We ran MS2 on Hf6TaC7 (space group C2/m) (remark: doubtful: it includes the strain energy of another functional's geometry) and found that its formation energy is -0.94 eV/atom.

We ran PBE+D3(BJ) on Si substituting for Sb in SnBi2Sb2Te7 (space group P-3m1) (25% Si) and found that its lattice constant a is 4.302 Å.

We ran r2SCAN on NiZnSe2(11-20) surface (space group R-3m) (d_slab = 3.6 Å) and found that its work function is 5.05 eV.

We ran AM05 on a neutral vacancy on the Na sublattice (VNa) (site 1 of 3) in Na5ReO6 (space group C2/m) (36-atom cell, chemical potentials of the pure elements) (remark: doubtful: it includes the strain energy of another functional's geometry) and found that its formation energy is 3.95 eV.

When Si5GeN8 (space group I-4) is calculated with MACE-MPA-0 (machine-learned potential), the energy of mixing from Si3N4 and Ge3N4 in the I-43d structure is 11.39 meV/atom.

We ran LDA on MnP-type platinum silicide(010) surface (d_slab = 9.0 Å) and found that its density of states within about 0.4 eV of the Fermi level is 0.362 states/eV per atom.

When zinc-blende hafnium carbide(110) surface (space group F-43m) (d_slab = 7.1 Å) is calculated with revTPSS, the calculated band gap is 0.42 eV.

When a neutral vacancy on the S sublattice (VS) (next to 1 Ge) in Ag2GeS3 (space group Cm) (simulation box of 36 atoms) is calculated with mBJ, the calculated widest gap near the Fermi level is 1.464 eV and the calculated gap between filled and empty levels is 1.464 eV. Experiment gives Ag2GeS3 (Cmc21) an optical gap of 2.04 eV (extrapolated as for an indirect gap, at an unstated temperature, by diffuse reflectance, on a polycrystalline sample).

We ran MACE-MPA-0 (machine-learned potential) on a neutral native O interstitial (O(i)) in silver arsenate (space group P-43n) (32-atom cell, chemical potentials of the pure elements) and found that its formation energy is 0.87 eV.

We ran LDA on BiSbSeTe2 (space group Cm) and found that its volume is 30.1 Å³/atom.

We ran LDA on the (010) surface of Y2Hf2O7 (space group C2/m) (9.4 Å film) (remark: doubtful: it includes the strain energy of another functional's geometry) and found that its surface energy is 1.51 J/m2.

When Hf3Rh3SiGe2 (space group P-6) is calculated with PET-MAD-S 1.6 (machine-learned potential), the shear modulus (Hill average) is 82.55 GPa, the Young's modulus (Hill average) is 211.3 GPa, the highest zone-centre vibration of the computed cell is 372.3 cm⁻¹, the Poisson's ratio (Hill average) is 0.280, the longitudinal speed of sound in a polycrystal is 4.804 km/s and the transverse speed of sound in a polycrystal is 2.657 km/s.

When silicon carbide(11-20) surface (space group P-6m2) (d_slab = 10.8 Å) is calculated with HSE03, the electron affinity is 4.29 eV. In the lab, SiC (4H, P63mc) shows an electron affinity of 3.8 eV (approximate value).

We ran PBE on a vanadium substitutional on Ti in TiCuAl4 (space group P4/nmm) (1 in every 4 substituted) and found that its density of states within about 0.4 eV of the Fermi level is 0.667 states/eV per atom, its net spin moment of the cell is 0.003 μB and its largest spin moment on one atom is 0.005 μB.

We ran PBEsol on fcc copper(311) surface (d_slab = 9.7 Å) and found that its work function is 4.63 eV. Measurements on it find a work function of 4.42 eV ((311) face).

When a F substitutional on O (FO) in Ga2CO (space group R3m) (1 in every 7 substituted) is calculated with PBE (remark: doubtful: it includes the strain energy of another functional's geometry), the substitution energy is 0.42 eV.

We ran PET-MAD-S 1.6 (machine-learned potential) on Ti3CN2(10-10) surface (space group P-3m1) (d_slab = 10.5 Å) and found that its surface energy is 3.45 J/m2.

We ran PET-MAD-S 1.6 (machine-learned potential) on PdSeS (space group Pca21) (remark: doubtful: it relaxed to a cell whose proportions differ from the given one's by over 8%) and found that its volume is 21.1 Å³/atom.

We ran HSE06 on chalcopyrite MgSnAs2(110) surface (d_slab = 8.7 Å) and found that its electron affinity is 4.11 eV.

When LiOH (space group P4/nmm) is calculated with PBE+D3(BJ), the volume is 8.4 Å³/atom. In the lab, it shows a volume of 9.08 Å³/atom (diffraction).

We ran PBEsol on Co2PtAl(100) surface (space group I4/mmm) (d_slab = 5.5 Å) and found that its net magnetic moment is 0.73 μB/atom.

We ran vdW-DF-cx on Ni substituting for Ge in Ti4Si3Ge (space group Fmmm) (1 in 4) and found that its density of states within about 0.4 eV of the Fermi level is 0.629 states/eV per atom.

We ran PET-OMat-S (machine-learned potential) on the (10-10) surface of MnCoS2 (space group P-3m1) (5.7 Å film) and found that its surface energy is 0.45 J/m2.

We ran PBE on YInN2(110) surface (space group P4/mmm) (d_slab = 4.8 Å) (remark: doubtful) and found that its density of states within about 0.2 eV of the Fermi level is 0.096 states/eV per atom.

We ran SevenNet-0 (machine-learned potential) on InBP2(11-20) surface (space group P3m1) (d_slab = 5.5 Å) and found that its surface energy is -0.13 J/m2.

When Al2In2PAs2Sb (space group Cmmm) is calculated with r2SCAN+SOC, the density of states within about 0.4 eV of the Fermi level is 0.388 states/eV per atom.

We ran PW91 on CsRbSBr3I3 (space group R3m) and found that its calculated band gap is 0.76 eV.

We ran optB88-vdW on a two-dimensional structure of W2S3Se (space group Pmc21) (2 monolayers) (remark: doubtful) and found that its electron affinity is 4.46 eV.

When a Sb substitutional on Sn (SbSn) in ZrSnSSe3 (space group P3m1) (1 in every 4 substituted) is calculated with r2SCAN+D3(BJ), the lattice constant a is 3.776 Å, the lattice constant c is 12.30 Å, the mean distance from the doped site to its 6 nearest neighbours is 2.741 Å and the change in volume per atom is 0.360 %.

When InAlP2(010) surface (space group Pmc21) (d_slab = 20.8 Å) is calculated with PBEsol, the mean distance to the nearest neighbour is 2.410 Å, the distance between the film's outermost nuclei is 18.78 Å and the shortest distance between two atoms is 2.362 Å.

We ran PBEsol on a neutral vacancy on the K sublattice (VK) in potassium sulfide (space group Fm-3m) (24-site supercell, μ_K at the K-rich limit) and found that its formation energy is 2.84 eV.

We ran HSE06 on ScGaO3 (space group R3c) and found that its calculated band gap is 5.70 eV.